formula; symmetry; system; method; remark; result; measured
CoNiW₂P₄; P3̄m1; -; PBEsol+DMFT; -; "highest long-lived on-site d-electron moment in the paramagnetic (PM) phase 0.090 μB; instantaneous d-shell moment (maximum over sites) 1.308 μB; quasiparticle mass enhancement 1.119"; -
Li₂PbSnS₂Se₂; P4̄2₁m; -; HLE16; doubtful; harmonic mean of the directional hole effective masses 1.016 m0; -
SrFe2Se6; P-31m; at 1.5 GPa; LDA; doubtful: the cells may differ in a second way, such as a distortion that only some of them made, so their differences needn't come from the stated change; "average DOS within approximately ±0.2 eV of the Fermi level 0.667 states/eV per atom; near-EF spin polarization -30.03 %; largest local spin magnetic moment μ_spin 0.660 μB"; -
PdP₂; Pa3̄; fixed NiP₂ cell; PET-OMat-S (machine-learned potential); -; "longitudinal wave velocity of the polycrystalline aggregate 8.049 km/s; vt (polycrystal) 4.024 km/s; elastic-constant Debye temperature TD 563.7 K"; -
W₂C; P3̄1m; (112̄0) plane strained biaxially by -1%; r²SCAN; -; out-of-plane strain normal to (112̄0) 0.894 %; -
Ba₄Sn₂Bi₅; P2/m; -; HISS; -; theoretical electronic band gap 0.0 eV; -
ZrNb₂MoC₄; R3̄m; -; PBEsol+DMFT; -; "highest long-lived on-site d-electron moment in the paramagnetic (PM) phase 0.113 μB; instantaneous d-shell moment (maximum over sites) 1.743 μB; quasiparticle mass enhancement 1.069"; -
Rb₂PbCd₂Se₄; C2/m; under 6 GPa; r²SCAN; -; theoretical minimum direct band gap 2.223 eV; -
CsCaSbCl₆; P312; -; HSE06; -; "unit-cell parameter a 7.108 Å; lattice parameter c 7.665 Å; mass density 2.513 g/cm^3; average distance from each atom to its closest neighbor 2.767 Å; minimum distance from Sb to its nearest neighbors 2.661 Å; longest Sb–X distance (X = first-shell neighbor) 2.661 Å"; -
Au₃Sc₃S₃Te₂Se; Cm; fixed Au₃In₃S₃Te₂Se cell; HSE06; -; theoretical electronic band gap 0.2 eV; -
Pt₃Ni₅; R3m; ferromagnetic configuration; GGA-PBEsol; -; volume 12 A^3/atom; -
Pb3Mg2S4Se; R3m; -; GGA-PBEsol; -; theoretical electronic band gap 0.2 eV; -
Ir₇Cd; Fm3̄m; -; SevenNet-0 (machine-learned potential); -; E_form 0.1 eV/atom; -
RbK₂Cu₃Bi₂; R3̄m; -; GGA-PBEsol; -; B0 20 GPa; -
Cs2CaZn2S4; C2/m; +1% uniaxial strain along [010]; HSE06; -; theoretical electronic band gap 3.6 eV; -
PbZn₅S₆; P3m1; -; GGA-PBEsol; -; E_form -0.7 eV/atom; -
kesterite CdCu2GeSe4; I-4; -; optB88-vdW; doubtful: it includes the strain energy of another functional's geometry; E_form -0.3 eV/atom; -
Ba₂TlO₃F; P4/nmm; -; r²SCAN; -; volume 18 A^3/atom; -
ZrTi₃O₈; Pm; ε_[010] = +1.2%, uniaxial; GGA-PBEsol; doubtful; effective mass of electrons 3.60 m0; -
Mg2AgAlTe4; I-42m; -1.5% biaxial strain in the (100) plane; GGA-PBEsol; -; effective mass of electrons 0.14 m0; -
Sn₂Ge₁₃Si; P3m1; strained +5.4% in shear between [0001] and [112̄0]; GFN1-xTB (tight binding); -; "total energy per atom referenced to zero strain 5.526 meV/atom; shearing stress 1.298 GPa"; -
BaF₂; P6₃/mmc; under 16 GPa; PET-MAD-S 1.6 (machine-learned potential); -; volume 14 A^3/atom; BaF2 (Fm-3m) at ambient pressure: volume 19.86 Å³/atom (diffraction)
CsZn2I5; C2; -; LDA; doubtful; harmonic mean of the directional hole effective masses 1.081 m0; -
Sc₄Fe; I4/m; ε_[001] = -1.5%, uniaxial; PET-OMat-S (machine-learned potential); -; volume 21 A^3/atom; -